DFT results

Formula; Symmetry; Case; experimental value; Method; Result
CsCl-type IrAl; -; -; -; r2SCAN; "electron-phonon coupling constant λ 0.098; mean free path of electrons at 300 K 122.5 nm"
RbCl; Pm-3m; -; "RbCl (cubic, Fm-3m): Young's modulus = 21 GPa (polycrystal, 293 K); RbCl (rock salt, Fm-3m): shear modulus = 7.69 GPa (300 K, Hill average of single-crystal elastic constants, resonance)"; PBE; "Hill shear modulus 8.41 GPa; aggregate Young's modulus Y (VRH) 21.58 GPa; elastic constant C11 39.43 GPa; elastic constant C12 5.17 GPa; elastic constant C44 5.00 GPa"
CdZnS2; P-4m2; +2.4% biaxial strain in the (001) plane; -; PBEsol; "elastic constant C33 78.24 GPa; elastic constant C44 34.14 GPa; elastic strain energy 4.458 meV/atom; average in-plane stress (σxx + σyy)/2 (tensile > 0) 1.461 GPa; Poisson's ratio from the Hill-averaged bulk and shear moduli 0.336; polycrystalline longitudinal sound velocity 4.632 km s⁻¹"
B2 TiRu; Pm-3m; at 3 GPa; TiRu (Pm-3m) at ambient pressure: volume = 14.47 Å³/atom (diffraction); PBEsol; volume per atom 13.9 Å3/atom
WNbMo2; Fm-3m; -; -; r2SCAN; room-temperature resistivity 5.1 μΩ·cm
wurtzite SiC; -; ε_biax = -0.8% in the (0001) plane; unstrained SiC (P63mc): volume = 10.34 Å³/atom (diffraction); PBEsol; volume per atom 10.2 Å3/atom
c-BN; -; ε_biax = +2% in the (001) plane; -; GLLB-SC; directionally averaged hole effective mass (harmonic mean) 0.524 m_e
YZr3B8; P6/mmm; -; -; PBEsol; volume per atom 10.5 Å3/atom